First-principles data

Compound & Space group & Case & Theory & Remark & Result & expt. \\
\hline
IrNi$_{11}$ & P$\bar{6}$2m & - & BEEF-vdW & - & theoretical E$_{g}$ 0.00 eV & - \\
K$_{2}$LiAgPbO$_{4}$ & Cm & in the unit cell of K$_{2}$NaLiPbO$_{4}$ & r2SCAN & - & electron band mass 0.41 mₑ & - \\
Rb$_{3}$SbF$_{6}$ & R3 & under biaxial strain of -1% in the (0001) plane & HSE06 & - & atomic volume 21.3 Å^3/atom & - \\
HfZrS3 & C2/m & +1.6% uniaxial strain along [100] & PET-MAD-S 1.6 (machine-learned potential) & - & atomic volume 20.2 Å^3/atom & - \\
RbFeCl3 & Pm-3m & - & PBEsol & - & atomic volume 22.9 Å^3/atom & - \\
BaPtPb & P213 & - & r2SCAN & doubtful: the average over energy may be far from the value at the Fermi level itself, and can even change the other way & N(E) within ~0.4 eV of E$_{F}$ 0.364 states/eV per atom & - \\
ScMnPb & P4/nmm & - & MS-PBEl & - & magnetization M 1.18 μB per atom & - \\
Mo2ZnO4 & Fd-3m & -0.75% uniaxial strain along [110] & PET-MAD-S 1.6 (machine-learned potential) & - & E$_{strained}$ − E$_{unstrained}$ 0.007 meV atom⁻¹; uniaxial stress (+ tensile, − compressive) -0.110 GPa & - \\
TaNb$_{3}$Co$_{8}$Al$_{4}$ & Pm$\bar{3}$m & - & MACE-MPA-0 (machine-learned potential) & - & min. optical phonon freq. at Γ (imag. as negative) 71.86 cm⁻¹ & - \\
AgC2N3 & Pnma & - & r2SCAN & - & lattice parameter along the a axis 16.09 Å; cell parameter along the b axis 3.502 Å; lattice constant c 6.200 Å; D$_{calc}$ 3.307 g/cm3; mean nearest-neighbour distance 1.339 Å; shortest bond length from Ag to its first coordination sphere 2.068 Å & a = 16.133, b = 3.612, c = 5.983 Å (diffraction, on the paper's own axes) \\
FeRh$_{2}$Al$_{3}$ & P4/mmm & +5.4% [100]/[001] shear strain & HSE12s & - & theoretical E$_{g}$ 0.00 eV & - \\
Mo$_{3}$SSe$_{5}$ & Cm & under biaxial strain of +1.5% in the (001) plane & rev-vdW-DF2 & doubtful & electron band mass 0.64 mₑ & - \\
AgGaTe2 & I-42d & at 2 GPa & HSE06 & - & theoretical E$_{g}$ 1.33 eV & AgGaTe2 (I-42d) at ambient pressure: band gap = 1.32 eV \\
Zn4S2SeTe & P3m1 & +2% uniaxial strain along [0001] & GLLB-SC & - & m$_{h}$* (harmonic average over directions) 0.303 mₑ & - \\
CuAgBiF$_{8}$ & Cm & -1.5% uniaxial deformation along [100] & SevenNet-l3i5 (machine-learned potential) & - & atomic volume 15.4 Å^3/atom & - \\
BePb$_{2}$SnTe$_{4}$ & P2/m & - & HSE06 & - & N(E) within ~0.2 eV of E$_{F}$ 0.033 states/eV per atom & - \\
AlSb$_{2}$GaN$_{4}$ & I$\bar{4}$ & - & PET-OMat-S (machine-learned potential) & - & min. optical phonon freq. at Γ (imag. as negative) -273.4 cm⁻¹ & - \\
Zr$_{4}$S$_{5}$Te$_{3}$ & Pm & in the unit cell of Pt$_{4}$S$_{5}$Te$_{3}$ & rev-vdW-DF2 & doubtful: a control may not isolate what it is meant to, or may not be quite as described & N(E) within ~0.4 eV of E$_{F}$ 0.326 states/eV per atom & - \\
SbSe$_{2}$ & C2/m & under biaxial strain of +1% in the (001) plane & GW (G₀W₀@r²SCAN) & - & theoretical E$_{g}$ 1.18 eV & - \\
Na$_{3}$Cu$_{3}$Sb$_{2}$Se$_{2}$S$_{6}$ & P1 & - & MACE-MPA-0 (machine-learned potential) & - & min. optical phonon freq. at Γ (imag. as negative) 40.86 cm⁻¹ & - \\
ZnBi$_{2}$Te & R3m & in the unit cell of ZnSb$_{2}$Te & rev-vdW-DF2 & - & mean nearest-neighbour distance 2.740 Å; average Bi-site bond length (first coordination sphere) 2.952 Å & - \\
SrAu$_{2}$Ga$_{2}$ & P4/nmm & at 2 gigapascals & HSE06 & - & theoretical E$_{g}$ 0.00 eV & - \\
BaSrCl$_{4}$ & P4/mmm & - & r2SCAN & doubtful & electron band mass 0.75 mₑ & - \\
zinc-blende AlN & - & +3% [110]/[001] shear strain & HSE06 & - & mean nearest-neighbour distance 1.878 Å; shortest bond length from N to its first coordination sphere 1.878 Å; longest center-to-vertex distance in the N coordination polyhedron 1.903 Å & - \\
Hf5Fe4Au & P4/mmm & - & r2SCAN & - & N(E) within ~0.2 eV of E$_{F}$ 0.398 states/eV per atom; shear modulus (VRH average) 79.66 GPa; isotropic Young's modulus in the Voigt–Reuss–Hill (VRH) scheme 207.3 GPa; second-order elastic constant C$_{11}$ 318.1 GPa; second-order elastic constant C$_{12}$ 73.85 GPa; second-order elastic constant C$_{13}$ 123.6 GPa & - \\
Ir$_{21}$B$_{6}$Sn$_{2}$ & Fm$\bar{3}$m & - & revTPSS & - & N(E) within ~0.4 eV of E$_{F}$ 0.665 states/eV per atom & - \\
Al$_{6}$N$_{5}$As & R3 & - & HSE06 & - & atomic volume 11.9 Å^3/atom & - \\
ZrSeTe & I2$_{1}$2$_{1}$2$_{1}$ & - & B1WC & - & theoretical E$_{g}$ (direct) 2.268 eV; median of the energy distribution of optical transitions 4.604 eV & - \\
SrMnSb$_{2}$ & P4/nmm & under biaxial strain of -0.75% in the (001) plane & TPSS & - & magnetization M 0.00 μB per atom & - \\
Ca$_{2}$USb$_{2}$O$_{10}$ & C2/m & - & r²SCAN+D3(BJ) & - & theoretical E$_{g}$ 2.50 eV & - \\
Cr$_{6}$SnP & Pm$\bar{3}$ & - & PBEsol & - & formation energy -0.06 eV atom⁻¹ & - \\
Fe$_{2}$CoPd$_{3}$Ni$_{2}$ & R3m & - & MACE-MPA-0 (machine-learned potential) & - & atomic volume 13.2 Å^3/atom & - \\